DFT results

Calculations on a neutral sulfur self-interstitial in GaCuSTe (space group R3m, #160) (supercell of 28 atoms) with DFT (PBEsol) yield a greatest distance moved by any host atom of 0.968 Å.
Calculations on a neutral oxygen vacancy in thorium oxide sulfide (space group P4/nmm, #129) (supercell of 24 atoms) with HSE06 hybrid DFT yield a calculated widest band gap in the vicinity of the Fermi level of 1.410 eV and a calculated gap between the highest occupied and lowest unoccupied levels of 0.966 eV. In the lab, ThOS (P4/nmm) shows an optical gap of 2.22 eV (at an unstated temperature, by optical absorption, on a single crystal).
With r²SCAN+rVV10, we obtain for the SnSiO<sub>4</sub>(100) surface (space group P-42<sub>1</sub>m, #113) (6.7 Å thick layer) (remark: doubtful: it includes the strain energy of another functional's geometry) an E<sub>surf</sub> of 1.46 J m-2.
With DFT-LDA, we obtain for In<sub>6</sub>La (space group P4/nbm, #125) (remark: doubtful: it includes the strain energy of another functional's geometry) an enthalpy of formation of -0.30 eV/atom.
Calculations on a free-standing 2D crystal of BiLiCl<sub>2</sub>Br<sub>2</sub> (space group Cmmm, #65) (1 ML) with PBE0@PBE yield a calculated bandgap of 4.60 eV.
With r2SCAN meta-GGA, we obtain for neutral silicon on the platinum site (site 3 of 3) in Pt<sub>3</sub>IrSi<sub>4</sub> (space group Pm, #6) (32-atom supercell, elemental reference states) an E<sub>form</sub> of 3.36 eV.
Calculations on In<sub>3</sub>AlN<sub>4</sub> (space group P-43m, #215) with GFN1-xTB (tight binding) yield an empirically estimated Vickers hardness of 5.138 GPa, a longitudinal wave velocity of the polycrystalline aggregate of 4.757 km s⁻¹, a speed of sound (shear waves, polycrystal) of 2.475 km s⁻¹ and a θ<sub>D</sub> from the mean sound velocity of 327.4 K.
With r2SCAN meta-GGA, we obtain for the zinc-blende aluminium antimonide(110) surface (6.6 Å thick layer) an ionization potential of 5.15 eV. In the lab, the (110) surface of AlSb (F-43m) shows an ionisation energy of 5.22 eV ((110) face).
With DFT (PBEsol), we obtain for a neutral W vacancy in Ta2WC3 (space group P21/m) (24-atom cell) an avg. 1NN radial relaxation around the defect (+ outward, − inward) of 0.007 Å and a greatest distance moved by any host atom of 0.171 Å.
Calculations on ScAuSi (space group P-6m2) with PET-OMAD-S (machine-learned potential) yield a cell volume per atom of 17.2 Å^3/atom. Experiment gives ScAuSi (P-6m2) a volume of 17.42 Å³/atom (diffraction).
Calculations on CdZrSb2 (space group P3m1) with PET-MAD-S 1.6 (machine-learned potential) yield a Voigt–Reuss–Hill shear modulus of 13.73 GPa, a Hill-averaged Young's modulus of 37.05 GPa, an elastic constant C<sub>11</sub> of 66.33 GPa, an elastic constant C<sub>12</sub> of 44.25 GPa, an elastic constant C<sub>13</sub> of 25.38 GPa and an elastic constant C<sub>33</sub> of 53.74 GPa.
With PBE+D3(BJ), we obtain for a free-standing 2D crystal of BiSbSe<sub>3</sub> (space group R3m, #160) (N = 2 layers) an energy of cleavage of 0.41 J m-2.
Calculations on InGa2P2As (space group Cm) with HSE06@PBE yield a calculated E<sub>g</sub>^dir of 1.593 eV.
With PBE+D3(BJ), we obtain for a sheet of WMoS2Se2 (space group Pm) (2 layers) an energy of cleavage of 0.57 J m-2.
With DFT (PBEsol), we obtain for RhRu (space group C2, #5) a shortest interatomic contact of 2.632 Å.
With PET-MAD-S 1.6+D3(BJ) (machine-learned potential), we obtain for the rhombohedral tetraaluminium tricarbide(11-20) surface (8.3 Å thick layer) an E<sub>surf</sub> of 2.26 J m-2.
With DFT (PBEsol), we obtain for the Cu<sub>3</sub>Mg<sub>2</sub>Si(10-10) surface (space group P6<sub>3</sub>/mmc, #194) (4.3 Å thick layer) a WF of 3.94 eV.
Calculations on Ta2MoReS8 (space group Cm) with vdW-DF (remark: doubtful: it includes the strain energy of another functional's geometry) yield an enthalpy of formation of -0.98 eV/atom.
With MACE-MPA-0 (machine-learned potential), we obtain for AlMnSc<sub>2</sub>C (space group P4/mmm, #123) (remark: doubtful: the cell and its end members may not have kept one structure) a mixing energy relative to Mn<sub>3</sub>AlC and Sc<sub>3</sub>AlC in the Pm-3m structure of 18.52 meV/atom.
Calculations on RbAuI3 (space group C2/m) with r2SCAN meta-GGA yield a ⟨d<sub>NN</sub>⟩ for I of 2.650 Å.
Calculations on the GaBSb<sub>2</sub>(11-20) surface (space group P3m1, #156) (6.0 Å thick layer) with optB88-vdW yield a calculated bandgap of 0.00 eV.
Calculations on the elemental rhodium(110) surface (space group Fm-3m, #225) (6.7 Å thick layer) with DFT (PBEsol) yield a N(E) within ~0.2 eV of E<sub>F</sub> of 1.822 states/eV per atom.
With DFT (PBEsol), we obtain for Sn<sub>2</sub>CuAg<sub>5</sub> (space group Pmm2, #25) a N(E) within ~0.4 eV of E<sub>F</sub> of 0.262 states/eV per atom.
With DFT-LDA, we obtain for tin-site bismuth in a sheet of stannic selenide (14.3% Bi substitution) (remark: doubtful: the moment doesn't fit the electron count, so bands are partly filled on this k-mesh) a M<sub>tot</sub> per cell of 0.778 μB and a largest local magnetic moment (spin contribution) of 0.105 μB.